{"compound": "Mg2Zn2TeSe3", "space_group": "Fmm2", "method": "DFT (PBE)", "reciprocal of the direction-averaged inverse hole effective mass [mₑ]": 0.339, "GH [GPa]": 19.11, "E_Hill [GPa]": 50.48, "Voigt-Reuss-Hill Poisson ratio ν_VRH": 0.321, "polycrystalline longitudinal sound velocity [km/s]": 4.146}
{"compound": "CsICl2", "space_group": "R-3m", "method": "HSE06@PBE", "theoretical min. direct gap [eV]": 3.584}
{"compound": "K2ClBr", "space_group": "P4mm", "method": "DFT (PBE)", "electron effective mass m* [mₑ]": 0.37}
{"compound": "baddeleyite-type HfO2", "method": "AM05", "remark": "doubtful: it includes the strain energy of another functional's geometry", "ΔE relative to Pca21 [meV/atom]": -23.50}
{"compound": "indium gallium yttrium nitride (In2GaYN4)", "space_group": "Pm", "method": "DFT (r2SCAN)", "electron effective mass m* [mₑ]": 0.14}
{"compound": "yttrium indium gallium oxide (YIn2GaO6)", "space_group": "R3", "method": "DFT (PBE)", "mass per unit volume [g/cc]": 6.274, "average nearest-neighbor distance ⟨dNN⟩ [angstrom]": 2.088, "length of lattice vector a [angstrom]": 5.498, "unit-cell edge length c [angstrom]": 14.69, "average Y-site bond length (6 nearest neighbors) [angstrom]": 2.288}
{"compound": "gallium aluminum arsenide (GaAlAs2)", "space_group": "P3m1", "method": "DFT (PBE)", "remark": "doubtful", "low-frequency dielectric constant": 15}
{"compound": "D019 Ti3Sn", "space_group": "P63/mmc", "system": "at 12 GPa", "method": "DFT (PBEsol)", "volume per atom [A^3/atom]": 16}
{"compound": "nickel hafnium titanium oxide (Ni2HfTiO6)", "space_group": "R3", "system": "(0001) in-plane biaxial strain of -1.6%", "method": "DFT (r2SCAN)", "highest spin magnetic moment among all atomic sites [μB]": 1.657}
{"compound": "Bi3Te2O", "space_group": "P-3m1", "method": "PBE+rVV10L", "remark": "doubtful: it includes the strain energy of another functional's geometry", "formation enthalpy [eV/atom]": -0.3}
{"compound": "TlGaSeTe", "space_group": "R3m", "method": "rev-vdW-DF2", "volume per atom [A^3/atom]": 31}
{"compound": "TaSnSe2S2", "system": "2D form", "method": "DFT (LDA)", "electron work function [eV]": 5.5}
{"compound": "BiSb5Te9", "system": "2D form, uniaxial strain of +1% parallel to the shortest primitive vector", "method": "DFT (PBE)", "length of lattice vector a [angstrom]": 4.372, "lattice constant b [angstrom]": 22.48, "average nearest-neighbor distance ⟨dNN⟩ [angstrom]": 3.052, "out-of-plane distance between the outermost atoms [angstrom]": 7.463, "smallest first-neighbour distance of tellurium [angstrom]": 2.993, "longest Te–neighbour distance in the first coordination sphere [angstrom]": 3.258}
{"compound": "Sr3GaPO7", "space_group": "P63mc", "method": "DFT (PBE)", "remark": "doubtful", "reciprocal of the direction-averaged inverse hole effective mass [mₑ]": 3.210}
{"compound": "CsBrF", "space_group": "I4/mmm", "method": "DFT (LDA)", "volume per atom [A^3/atom]": 28}
{"compound": "titanium niobium vanadium nitride (Ti2Nb3VN6)", "space_group": "P3m1", "system": "(0001) in-plane biaxial strain of +3%", "method": "DFT (PBEsol)", "average DOS within approximately ±0.4 eV of the Fermi level [states/eV per atom]": 0.564, "strain energy per atom [meV/atom]": 22.80, "average in-plane stress (σxx + σyy)/2 (tensile > 0) [GPa]": 12.11}
{"compound": "zirconium molybdenum nitride (ZrMoN2)", "space_group": "P-6m2", "system": "(10-10) in-plane biaxial strain of +2%", "method": "DFT (r2SCAN)", "remark": "doubtful", "average vF [10⁵ m/s]": 2.534, "strain energy per atom [meV/atom]": 12.89}
{"compound": "Ag-Ga-Sn compound Ag6GaSn", "space_group": "Pmm2", "method": "DFT (LDA)", "remark": "doubtful: it includes the strain energy of another functional's geometry", "formation enthalpy [eV/atom]": 0.0}
{"compound": "magnesium manganese selenide (Mg2MnSe3)", "space_group": "C2/m", "system": "(100) in-plane biaxial strain of +2%", "method": "DFT (PBEsol)", "volume per atom [A^3/atom]": 20}
{"compound": "infinite-layer CaCuO2", "system": "(100) in-plane biaxial strain of -1.5%", "method": "DFT (PBEsol)", "average DOS within approximately ±0.2 eV of the Fermi level [states/eV per atom]": 0.175, "average vF [10⁵ m/s]": 6.696, "strain energy per atom [meV/atom]": 4.437, "average in-plane stress (σxx + σyy)/2 (tensile > 0) [GPa]": -3.910}
{"compound": "ZrAsBr", "system": "sheet", "method": "PET-MAD-S 1.6 (machine-learned potential)", "lowest q = 0 optical phonon frequency ν_opt (minus sign if imaginary) [cm-1]": 92.89}
{"compound": "10H-ZnS", "method": "PET-OMat-S (machine-learned potential)", "volume per atom [A^3/atom]": 20, "lab value": "volume 19.76 Å³/atom (10-layer polytype, diffraction)"}
{"compound": "orthorhombic MgSiN2", "space_group": "Pna21", "method": "PET-OMat-S (machine-learned potential)", "volume per atom [A^3/atom]": 11}
{"compound": "Al2BiAs", "space_group": "P-4m2", "method": "SevenNet-l3i5 (machine-learned potential)", "GH [GPa]": 15.27, "E_Hill [GPa]": 41.20, "C11 [GPa]": 63.16, "C12 [GPa]": 30.06, "C13 [GPa]": 38.62, "C33 [GPa]": 72.25}